Computed values

Formula, Symmetry, System, expt., Theory, Remark, Average volume per atom [A^3/atom]
Ru2LiP, Cmcm, -, -, DFT-r2SCAN, -, 12.8
1T-TaS2, P-3m1, -, TaS2 (Fmm2): volume = 35.06 Å³/atom (diffraction), rev-vdW-DF2, -, 19.2
Ag2Zn5Al, Pbam, +1% biaxial strain in the (010) plane, -, DFT-r2SCAN, -, 15.3
V2Fe2Co3, R3m, -, -, DFT-r2SCAN, -, 11.9
VMo4S4Se6, P3m1, -, -, rev-vdW-DF2, -, 19.1
Mo2V5Ti, I4/mmm, -, -, DFT-r2SCAN, -, 14.2
ZrAs2O6F2, P-3m1, -, -, SevenNet-0+D3(BJ) (machine-learned potential), -, 15.7
MoTaCr2C4, Pmm2, uniaxially strained by +0.75% along [010], -, DFT-r2SCAN, -, 9.7
In4PdNi2, R-3m, -, -, DFT-r2SCAN, -, 19.2
1T-PtSe2, -, -, volume = 20.18 Å³/atom (diffraction), r²SCAN+D3(BJ), -, 20.9
Rb2GeClBr5, I4mm, +2.4% biaxial strain in the (001) plane, -, PET-MAD-S 1.6 (machine-learned potential), -, 32.2
ordered Mg0.25Cd0.25Zn0.25Hg0.25Te, Pmm2, uniaxially strained by +2% along [010], -, DFT-r2SCAN, -, 33.4
C5H13N3O3, P-1, +2% (001) biaxial strain, "unstrained C5H13N3O3 (P-1): volume = 9.02 Å³/atom (120 K, diffraction)", rVV10, -, 9.0
PuGe2, C2/c, +0.75% uniaxial strain along [001], unstrained PuGe2 (I41/amd): volume = 19.36 Å³/atom (diffraction), MACE-MPA-0 (machine-learned potential), -, 21.8
SrCu2GeS4, P3221, +3% uniaxial strain along [11-20], unstrained SrCu2GeS4 (P32): volume = 20.81 Å³/atom (diffraction), DFT-r2SCAN, -, 21.0
Ga3Zn3Hf, R-3m, -1.5% (0001) biaxial strain, -, PET-MAD-S 1.6 (machine-learned potential), -, 17.4
Ga2Au2Pd3, C2/m, uniaxially strained by -3% along [001], -, DFT-r2SCAN, "doubtful: the cells may differ in a second way, such as a distortion that only some of them made, so their differences needn't come from the stated change", 16.0
CuHg2InSe4, Cm, -, -, PET-OMAD-S (machine-learned potential), -, 26.3
PuPd2Si2, I4/mmm, -, -, DFT-r2SCAN, -, 17.3
ZnP2, R3m, +0.5% (11-20) biaxial strain, unstrained ZnP2 (P41212): volume = 19.99 Å³/atom (diffraction), BEEF-vdW, -, 16.7
Zn10Au3RhMg2, Cm, -, -, DFT-PBEsol, -, 15.4
Bi2Ba6K3SbO3, C2/m, -, -, DFT-PBEsol, -, 30.1
Zn2CdSeTe2, P3m1, -, -, MACE-MPA-0 (machine-learned potential), -, 30.1
SO2Cl2, Fdd2, -, -, rev-vdW-DF2, doubtful: it relaxed to a cell whose proportions differ from the given one's by over 8%, 21.0